Simulation summary

| Formula | Space group | Case | Method | Result | experiment |
|---|---|---|---|---|---|
| triclinic Mo₄Se₆TeS | P1, triclinic | - | HSE06+D3(BJ) | cell volume per atom 19.8 A^3/atom | - |
| cubic BaSrIn(110) surface | F-43m, cubic | slab thickness = 5.8 Å | HSE03 | electron work function 2.53 eV | - |
| orthorhombic Ca₂CdSb₂ | Pnma, orthorhombic | - | SevenNet-l3i5+D3(BJ) (machine-learned potential) | cell volume per atom 28.2 A^3/atom | volume 29.25 Å³/atom (120 K, diffraction) |
| tetragonal plutonium(III) oxyfluoride(100) surface | P4/nmm, tetragonal | slab thickness = 9.8 Å | PBEsol | largest atomic spin magnetic moment 4.278 μ_B | - |
| rhombohedral V₇W₆(10-11) surface | R-3m, rhombohedral | slab thickness = 4.2 Å | HSE06 | computed VBM–CBM gap 0.00 eV | - |
| trigonal BaZn₂Sb₂ | P-3m1, trigonal | - | PBEsol | formation energy -0.48 eV per atom | - |
| orthorhombic La₂CuSn₆(010) surface | Amm2, orthorhombic | slab thickness = 4.5 Å | r2SCAN | mean nearest-neighbour distance 2.825 Å; film thickness (nucleus to nucleus) 3.668 Å; minimum atomic pair distance r_min 2.562 Å | - |
| monoclinic Ga₆PAs₂Sb₃ | Cm, monoclinic | - | HSE06 | cell volume per atom 25.3 A^3/atom | - |